Simulation summary

According to r2SCAN+D3(BJ), trigonal ordered AlSe₀.₇₅S₀.₂₅ (P3m1, No. 156) (biaxially strained by +2.4% in the (0001) plane, cell otherwise fixed) has a calculated band gap of 1.44 eV.

According to WC, monoclinic NiPdPt₂Si₄ (Pm, No. 6) has a calculated band gap of 0.00 eV.

According to DFT (PBEsol), tetragonal N₂SSeSn (I4̄m2, No. 119) has a density ρ of 5.556 g/cc, a mean NN distance of 2.105 Å, an a-axis length of 3.556 Å, a cell length c of 12.19 Å and an average distance from the Sn site to its 4 nearest neighbors of 2.074 Å.

At the PBE+D3(BJ) level, orthorhombic ordered Mo₀.₇₅W₀.₂₅S₂ (Imm2, No. 44) (-0.75% [001] uniaxial strain) shows a calculated band gap of 0.80 eV.

At the DFT (PBEsol) level, cubic CuHfLa₂S₆ (Fm3̄m, No. 225) shows a V/N of 21.0 Å3/atom.

According to DFT (PBEsol), 8H-SiC (P63mc) (+3% biaxial strain in the (10-10) plane) has a me* of 0.38 m0. In the lab, unstrained SiC (alpha, wurtzite, P63mc) shows an electron mass of 0.6 m_e (300 K).

At the PBE+D3(BJ) level, HfVS4 (P-3m1) (+2% biaxial strain in the (0001) plane) shows a V/N of 19.5 Å3/atom.

At the DFT-LDA level, tetragonal BiIn (P4/nmm, No. 129) (remark: doubtful) shows a total density of states (TDOS) at EF of 0.197 states/eV per atom and an avg. Fermi velocity vF of 7.627 10⁵ m/s.

At the rSCAN level, hexagonal MoSe₂Te₂W (P6̄m2, No. 187) shows a directionally averaged hole effective mass (harmonic mean) of 0.625 m0.

According to PBE+D3(BJ), Hf4S5Te3 (Pm) (-1.5% uniaxial strain along [010]) has an a-axis length of 6.404 Å, a cell length b of 3.647 Å, a cell length c of 12.54 Å, a density ρ of 7.129 g/cc, a mean NN distance of 2.608 Å and a shortest Hf–X distance (X in the first shell) of 2.499 Å.

According to revPBE, orthorhombic HfN₄Ti₂Zr (Pmmm, No. 47) has a calculated band gap of 0.00 eV.

According to HSE06 hybrid DFT, monoclinic AsGa₄PSb₂ (Cm, No. 8) ((001) in-plane biaxial strain of -0.8%) has a calculated minimum direct band gap of 1.065 eV.

At the HSE06@PBE level, orthorhombic ordered GaP₀.₅As₀.₅ (Pmn2₁, No. 31) (biaxially strained by +2% in the (001) plane, cell otherwise fixed) shows a calculated minimum direct band gap of 1.570 eV. Experiment gives GaP0.5As0.5 (alloy, F-43m) a smallest direct gap of 2.04 eV (polycrystal, 1e+17 carriers per cm³, 300 K, electroreflectance).

According to SCAN, wurtzite BP (P6₃mc, No. 186) ((0001) in-plane biaxial strain of -0.5%) (remark: without LO-TO splitting) has a highest phonon wavenumber at q = 0 (without LO–TO splitting) of 834 1/cm. In the lab, unstrained BP (zinc blende, F-43m) shows a highest zone-centre phonon of 794 cm⁻¹ (300 K, Raman scattering).

According to DFT (PBE), tetragonal ordered Hf₀.₂₅Zr₀.₇₅Se₂ (P4̄2m, No. 111) has a density ρ of 6.217 g/cc, a mean NN distance of 2.687 Å, an a-axis length of 6.605 Å, a cell length c of 6.637 Å and an average distance from the Se site to its 2 nearest neighbors of 2.752 Å.

At the DFT (PBEsol) level, tetragonal Pd₂Si₂Y (I4/mmm, No. 139) (in the YNi₂Si₂ lattice) shows a mean NN distance of 2.401 Å and an average distance from the Pd site to its 4 nearest neighbors of 2.341 Å.